Calculated properties

FeV4TaO12 in Cmmm
functional: PBE
remark: not the ground state
density of states within about 0.4 eV of the Fermi level: 0.499 states/eV per atom
spin polarisation near the Fermi level: 36.00 %
largest spin moment on one atom: 3.414 μB

ordered W0.5Mo0.5Te1.25S0.25Se0.5 in Cm
functional: r2SCAN+rVV10
hole mass (harmonic mean over directions): 1.315 m_e

α-Fe, starting from a body-centered cubic lattice
functional: r2SCAN
elastic constant C12: 153.1 GPa
elastic constant C44: 103.9 GPa
largest spin moment on one atom: 2.785 μB
experiment: C12 = 135 GPa (α, single crystal, 298 K), C44 = 116 GPa (α, 298 K), ordered moment = 2.2 μB (for Fe, neutron scattering)

rock-salt AgCl, uniaxial strain ε = -0.75% along [110]
functional: GFN1-xTB (tight binding)
electron effective mass: 0.74 electron masses
experiment: unstrained AgCl (Fm-3m): electron mass = 0.431 m_e (polaron mass, low temperature, cyclotron resonance)

YLu3Ni4Sb4 in P-43m, pressurized to 6 GPa
functional: PBEsol
volume: 18.9 Å³ per atom

LaPdSb2 in P4/nmm, lattice parameters set to LaAgSb2 values
functional: PBEsol
bulk modulus: 65 GPa

PbSi7C8 in P3m1
functional: LDA
remark: doubtful: the gap is so narrow that the bands may be crossed or inverted
calculated smallest direct gap: 1.106 eV

2H-ZnS
functional: PBE
static dielectric constant: 9.2
experiment: ZnS (phase not stated): static permittivity = 8.3 (bulk value)

Ta2O5 in Pmmn, ε = +1.5% along [001], all other strain components zero
functional: PBEsol
electron effective mass: 0.47 electron masses

MnFePtNi9 in P4mm
functional: PET-OMat-S (machine-learned potential)
elastic constant C44: 122.8 GPa

ordered Ge0.5Si0.5O2 in C222_1
functional: PBEsol
longest distance from O to its first shell of neighbours: 1.742 Å

3C-Ag
functional: GFN1-xTB (tight binding)
bulk modulus: 113 GPa
experiment: bulk modulus = 100.7 GPa (300 K)

CaPb2Zr3O9 in P4mm
functional: MACE-MPA-0+D3(BJ) (machine-learned potential)
remark: without LO-TO splitting
highest zone-center phonon: 791 cm⁻¹

TiMoS2Se2 in P3m1
functional: optB88-vdW
remark: doubtful: it includes the strain energy of another functional's geometry
formation energy: -1.01 eV per atom

ordered Ba2MgInSi1.5Ge0.5 in Fmm2, uniaxial strain ε = -1% along [001]
functional: PBEsol
density of states within about 0.4 eV of the Fermi level: 0.488 states/eV per atom
energy relative to the unstrained cell: 0.836 meV/atom
uniaxial stress, positive in tension: -0.863 GPa

ordered In0.4Al0.6P0.4As0.6 in R3m, pressurized to 2 GPa
functional: MACE-MPA-0 (machine-learned potential)
volume: 23.8 Å³ per atom

ordered ReS0.5Se1.5 in P3m1
functional: PBEsol
density of states within about 0.2 eV of the Fermi level: 0.718 states/eV per atom

Sr3Sn2O7 in Cmcm
functional: WC
calculated band gap: 2.37 eV

TbHoCoGe2 in C2/m
functional: PBE
lattice constant a: 10.46 Å
lattice constant b: 4.187 Å
lattice constant c: 10.21 Å
β of the conventional cell: 117.6 °

MgTiO3 in I4/mcm
functional: MACE-MPA-0 (machine-learned potential)
lowest optical phonon at the zone centre (negative if imaginary): -265.6 cm⁻¹

NiSi2 in P-3m1
functional: PBEsol
density of states within about 0.2 eV of the Fermi level: 0.286 states/eV per atom

CoNi2Sn6 in I4/mmm
functional: WC
volume: 19.6 Å³ per atom

Fe4Ni in Fmmm, +2% biaxial strain in the (001) plane, other dimensions held
functional: MACE-MPA-0 (machine-learned potential)
energy relative to the unstrained cell: 12.46 meV/atom
mean in-plane stress, positive in tension: 8.130 GPa

SnSi2C3 in P6_3mc
functional: PBEsol
lowest optical phonon at the zone centre (negative if imaginary): 71.61 cm⁻¹
mean electronic relative permittivity: 7.998
long-wavelength refractive index (mean over directions): 2.828
birefringence (extraordinary less ordinary index): 0.110